Computed values

intermetallic MgNi₂ in Fd-3m, No. 227 by SCAN+rVV10 -> average volume per atom 12.5 Å³ per atom [lab value: MgNi2 (P63/mmc): volume = 13.29 Å³/atom (diffraction)]
CGe₄Si₃ in R3m, No. 160, +3% biaxial strain in the (11-20) plane by GGA-PBEsol -> average DOS within approximately ±0.2 eV of the Fermi level 0.072 states/eV per atom, strain energy Es 19.82 meV atom⁻¹, average of the two in-plane principal stresses (tension taken as positive) 5.364 GPa
CrAl in Fd-3m, +1.5% biaxial strain in the (110) plane by DFT-LDA -> calculated energy band gap 0.00 eV
VRuCu2 in P4/mmm by TM -> net magnetic moment μ 0.20 μB per atom
tin silicide (SnSi₂) in P6₄22, No. 181 by HSE -> calculated energy band gap 0.00 eV
intermetallic Nb₄CrMn₃ in P4/mmm, No. 123 by GGA-PBEsol -> density 8.740 g/cm³, avg. NN distance rNN 2.623 angstrom, lattice constant a 3.034 angstrom, c 12.15 angstrom, ⟨dNN⟩ (Nb site, 8-fold coordination) 2.628 angstrom
ruthenium germanide (Ru₂Ge) in P-62m, No. 189 by GGA-PBEsol -> average DOS within approximately ±0.2 eV of the Fermi level 0.885 states/eV per atom, VRH shear modulus G 85.79 GPa, polycrystalline Young's modulus (Hill) 230.9 GPa, second-order elastic constant C11 354.6 GPa, second-order elastic constant C12 242.6 GPa, second-order elastic constant C13 173.5 GPa
BFH₅N in Cmc2₁, No. 36 by HSE06+BSE -> binding energy E_bind of the lowest momentum-direct exciton 2.233 eV, first bright exciton energy EX 5.542 eV, energy at which optical absorption first reaches 10 per micrometre 5.514 eV, power reflection coefficient at 589 nm 5.306 %, n(589 nm) 1.599